DFT results

We ran LDA on VAu$_{4}$ intermetallic in C2/m (+1% biaxial strain in the (100) plane) and found that its electronic density of states near the Fermi level (within about 0.4 eV) is 0.799 states/eV per atom and its largest local spin magnetic moment μ$_{spin}$ is 2.109 μB. Measurements on unstrained VAu4 (I4/m) find an ordered moment of 1 μB (for V, pulsed-field magnetization).

When Ca2CoO3 in Immm (on the lattice of Ca2MnO3) is calculated with WC, the electronic density of states near the Fermi level (within about 0.4 eV) is 0.624 states/eV per atom and the largest local spin magnetic moment μ$_{spin}$ is 2.487 μB.

When 4H(a)-TaSe$_{2}$ is calculated with r2SCAN-L, the electronic density of states near the Fermi level (within about 0.4 eV) is 0.662 states/eV per atom.

We ran OFR2 on Al$_{2}$In$_{4}$N$_{5}$As in P3m1 and found that its electronic density of states near the Fermi level (within about 0.4 eV) is 0.183 states/eV per atom.